DFT results

We ran r²SCAN on SrCaRh3Zn [R3m] and found that its ρ_calc is 7.567 g/cm³, its mean NN distance is 2.769 angstrom, its average nearest-neighbor distance around Sr (CN = 16) is 3.193 angstrom and its average nearest-neighbor distance around Ca (CN = 16) is 3.192 angstrom.

When Mo2WAl [P4/mmm] is calculated with DFT-LDA, the B0 is 241 GPa.

We ran GGA-PBEsol on antiperovskite tetracobalt nitride (under biaxial strain of +2.4% in the (001) plane) and found that its magnetization M is 1.3 Bohr magnetons per atom.

We ran PET-OMAD-S+D3(BJ) (machine-learned potential) on ordered Mg0.2Cd0.8Te [I-4] and found that its C44 is 17.26 GPa, its Poisson's ratio (Hill) is 0.377, its longitudinal sound speed in the polycrystalline material is 3.243 km s⁻¹, its transverse elastic wave velocity in the polycrystal is 1.440 km s⁻¹ and its elastic Debye temperature θD is 151.1 K.

When ZnCd2SeTe2 [Cmc21] is calculated with HSE, the a-axis lattice constant is 13.39 angstrom, the b is 7.660 angstrom, the lattice parameter c is 7.216 angstrom, the ρ_calc is 5.604 g/cm³, the mean NN distance is 2.608 angstrom and the average nearest-neighbor distance around Te (CN = 4) is 2.792 angstrom.

In the lab, PbTe (Fm-3m) shows a volume of 33.73 Å³/atom (diffraction). We ran GFN1-xTB (tight binding) on PbTe (lead telluride) [P63/mmc] and found that its atomic volume is 30 Å³/atom.

We ran r²SCAN on Nb4AuAlC2 [P-6m2] and found that its phonon contribution to the basal-plane electrical resistivity at 300 K is 21.99 μΩ-cm, its phonon-limited electrical resistivity ρc at 300 K is 96.67 μΩ-cm, its EPC constant λ is 0.376 and its 300 K electron mean free path is 6.372 nm.

We ran PET-OMAD-S (machine-learned potential) on ordered MgHf0.5Ti0.5N2 [P2/m] (+1.5% [001] uniaxial strain, lateral dimensions fixed) and found that its energy relative to the unstrained structure is 3.226 meV/atom and its uniaxial stress (tension positive) is 6.528 GPa.

When ordered Mg0.25Cd0.5Zn0.25Te [R3m] is calculated with r²SCAN, the a-axis lattice constant is 4.536 angstrom, the lattice parameter c is 44.71 angstrom, the ρ_calc is 5.158 g/cm³ and the mean NN distance is 2.759 angstrom.

When MoWSe3Te [P3m1] is calculated with HSE06+D3(BJ), the atomic volume is 20 Å³/atom.

When ordered Ba0.75Ca0.25Te [Cmmm] is calculated with r²SCAN, the atomic volume is 41 Å³/atom.

When CaSb2S3O [Cm] (in the CaIn2S3O lattice) is calculated with GGA-PBEsol, the lowest zone-centre optic mode frequency (negative when imaginary) is -88.70 cm⁻¹.